Within DFT-r2SCAN, tungsten phosphide in P6_3/mmc, no. 194 (remark: doubtful) is found to have an electron-phonon coupling constant λ of 0.624. Measurements on WP (Pnma) find an electron–phonon coupling constant of 0.453 (single crystal, by McMillan's formula, McMillan formula). Within DFT (LDA), InScN2 in P-4m2, no. 115 (+2% biaxial strain in the (001) plane) is found to have an energy relative to the unstrained cell of 4.508 meV/atom and a mean in-plane stress, positive in tension of 2.427 GPa. AlB2-type yttrium diboride was studied in DFT-r2SCAN, where its formation energy equals -0.64 eV per atom. Within DFT-PBEsol, rock-salt cesium chloride in Fm-3m, no. 225 is found to have a Poisson's ratio (Hill average) of 0.303, a longitudinal speed of sound in a polycrystal of 2.641 km/s, a transverse speed of sound in a polycrystal of 1.404 km/s and an elastic Debye temperature of 135.3 K. In the lab, CsCl (CsCl type, Pm-3m) shows a longitudinal speed of sound of 2.809 km/s (298 K, Hill average from single-crystal constants, ultrasonic pulse) and a transverse speed of sound of 1.586 km/s (298 K, Hill average from single-crystal constants, ultrasonic pulse). In the lab, CsCl (Pm-3m) shows a Poisson's ratio of 0.27 and a Debye temperature of 166 K. Within Tersoff (force field), zinc oxide in F-43m, no. 216 (-4.5% uniaxial strain along [111], other dimensions held) is found to have an energy relative to the unstrained cell of 16.93 meV/atom and a uniaxial stress, positive in tension of -10.35 GPa. antifluorite sodium telluride was studied in DFT-PBEsol, where its shear modulus (Hill average) equals 11.34 GPa, its Young's modulus (Hill average) equals 28.65 GPa, its elastic constant C11 equals 34.27 GPa, its elastic constant C12 equals 13.18 GPa and its elastic constant C44 equals 11.90 GPa. Within GW (G0W0 from PBE), rock-salt barium selenide (-2% uniaxial strain along [111]) is found to have a theoretical band gap of 3.00 eV. Experiment gives unstrained BaSe (Fm-3m) a band gap of 3.58 eV. TaHfC2 in P4/mmm was studied in PET-OMAD-S (machine-learned potential), where its shear modulus (Hill average) equals 168.0 GPa, its Young's modulus (Hill average) equals 416.8 GPa, its elastic constant C11 equals 476.6 GPa, its elastic constant C12 equals 224.4 GPa, its elastic constant C13 equals 95.38 GPa and its elastic constant C33 equals 624.6 GPa. Experimentally, TaHfC2 (alloy, Fm-3m) has a Young's modulus of 523.8 GPa. GaSbBP3 in P3m1, no. 156 was studied in LAK, where its density of states within about 0.2 eV of the Fermi level equals 0.274 states/eV per atom. NbSiAs in P4/nmm, no. 129 was studied in DFT-r2SCAN, where its volume equals 16.2 Å³ per atom. Measurements on it find a volume of 16.04 Å³/atom (diffraction). nickel antimonide in P6_3/mmc, no. 194 (on the lattice of NiAs) was studied in DFT-PBEsol, where its magnetic moment equals 0.00 μB per atom. ZnTe in F-43m was studied in PBEsol+D3(BJ), where its electron effective mass equals 0.09 electron masses. As measured, ZnTe (F-43m) has an electron mass of 0.13 m_e.